Computed values

Q: What does HSE06 give for Sn2Zn3Te2O3 (P1, no. 1)?
A: The theoretical E_g is 1.13 eV.

Task: estimate the SCAN result for CdMgSeTe (Pmn21).
Answer: hole effective mass (harmonic mean over directions) 0.490 m_e

Task: estimate the HSE06+BSE result for C11H20N2O3 (P1) (at 2 GPa).
Answer: binding energy of the first direct exciton 3.136 eV, lowest bright exciton energy 5.086 eV and 589 nm refractive index with excitonic contributions included 1.737

Q: What does LDA give for Sc2SnO (P63/mmc, no. 194)?
A: The ΔH_f is -2.12 eV/atom.

Q: What does PBEsol give for Ga2TaBiO8 (Cmmm, no. 65) (under 6 GPa pressure)?
A: The theoretical E_g is 0.29 eV.

Task: estimate the r²SCAN result for Fe7Co2 (P-3m1, no. 164).
Answer: net spin moment 2.50 Bohr magnetons per atom

Task: estimate the HSE06+D3 result for C20H16Br2 (P-1, no. 2) (under 1.5 GPa pressure).
Answer: theoretical E_g 4.07 eV

Task: estimate the HSE06 result for cadmium diphosphide (CdP2) (Pna21, no. 33) (under 3 GPa pressure).
Answer: cell volume per atom 22.4 A^3/atom
As measured, CdP2 (Pna21) at ambient pressure has a volume of 23.07 Å³/atom (diffraction).

Q: What does rev-vdW-DF2 give for Ti2ZrSe5Te (P3m1, no. 156) ((0001)-plane biaxial strain: -3%)?
A: The theoretical E_g is 0.00 eV.

Task: estimate the r²SCAN result for Ag2MnTeO6 (R3, no. 146).
Answer: cell volume per atom 12.7 A^3/atom

Q: What does SCAN give for GaBi (Pm-3m)?
A: The cell volume per atom is 24.8 A^3/atom.

Task: estimate the WC result for LiNbIrTl (F-43m, no. 216).
Answer: bulk modulus K 163 GPa

Q: What does PBEsol give for HfAgZn2 (Fm-3m, no. 225)?
A: The cell volume per atom is 16.0 A^3/atom.

Task: estimate the PBEsol result for HgMg5Se4Te2 (P3m1, no. 156).
Answer: C33 65.13 GPa, C44 11.67 GPa, ν_VRH 0.364, aggregate compressional wave velocity V_P 3.774 km/s, polycrystalline shear wave velocity 1.746 km/s and Θ_D (elastic) 191.0 K

Task: estimate the HSE06 result for Cu2Zn2F7 (C2/m, no. 12).
Answer: largest local magnetic moment (spin contribution) 0.442 μ_B

Q: What does WC give for Sr2Co3Sb4 (P-4m2, no. 115) (remark: doubtful)?
A: The net spin moment is 0.23 Bohr magnetons per atom.

Task: estimate the r²SCAN result for CrZrTaC3 (Imm2).
Answer: ΔH_f -0.54 eV/atom

Task: estimate the evGW@r2SCAN result for C10H12N2 (P21/c, no. 14).
Answer: theoretical min. direct gap 7.065 eV

Q: What does vdW-DF give for BaPtP6 (C2/m)?
A: The minimum optical phonon frequency ω_min at the Γ point (imaginary modes negative) is 42.55 1/cm.

Q: What does r²SCAN give for zinc cyanamide (ZnCN2) (P63/mmc, no. 194) (remark: doubtful)?
A: The hole effective mass (harmonic mean over directions) is 1.046 m_e.

Task: estimate the rVV10 result for Hf2MnFeIr2Al2 (P-4m2, no. 115).
Answer: density of states N(E) averaged over approximately E_F ± 0.2 eV 0.666 states/eV per atom, DOS spin polarization near E_F -85.26 %, G_H 84.57 GPa, VRH Young's modulus 221.3 GPa, C11 315.6 GPa and C12 115.7 GPa

Q: What does r²SCAN give for Cs3NbSe2Te2 (Fmm2)?
A: The ΔH_f is -1.21 eV/atom.

Task: estimate the r²SCAN result for YbCo2Ga2 (I4/mmm) (remark: doubtful: the average over energy may be far from the value at the Fermi level itself, and can even change the other way).
Answer: density of states N(E) averaged over approximately E_F ± 0.2 eV 1.959 states/eV per atom

Task: estimate the PBEsol result for HgZnSeTe (P3m1, no. 156).
Answer: ΔH_f -0.29 eV/atom

Task: estimate the HSE06 result for Cu3Au-type TiPt3 (uniaxial strain ε = -2% along [110]) (remark: doubtful).
Answer: density of states N(E) averaged over approximately E_F ± 0.2 eV 0.225 states/eV per atom and ⟨v_F⟩ 3.581 10⁵ m/s

Q: What does r2SCAN+D3(BJ) give for C7H9NO2S (P1, no. 1) (remark: doubtful)?
A: The electron band mass is 2.52 m_e.

Q: What does PBEsol give for MgV2O4 (Cmcm, no. 63) (moments aligned ferromagnetically)?
A: The cell volume per atom is 9.3 A^3/atom.
Experimentally, MgV2O4 (Fd-3m) has a volume of 10.66 Å³/atom (diffraction).

Task: estimate the HSE06 result for L12 PdCu3 (Pm-3m) (+1.5% uniaxial strain along [110]).
Answer: theoretical E_g 0.00 eV
When unstrained PdCu3 (Fm-3m) is measured, the band gap is 0 eV (a metal, no gap).

Q: What does HSE06 give for Hf4InBi (Cmmm, no. 65) (remark: doubtful: it includes the strain energy of another functional's geometry)?
A: The ΔH_f is -0.20 eV/atom.

Task: estimate the PBEsol result for a 2D form of WMoS3Se (uniaxial ΔL/L_0 = +2% along the in-plane direction orthogonal to a shortest lattice vector) (remark: doubtful).
Answer: E_vac − E_CBM 4.30 eV

Q: What does MS2 give for Ge2SSe (Pmn21, no. 31) ((010)-plane biaxial strain: +1.6%)?
A: The electron band mass is 0.33 m_e.

Q: What does LDA give for NiPd5Si3 (I-4m2)?
A: The density of states N(E) averaged over approximately E_F ± 0.2 eV is 0.475 states/eV per atom.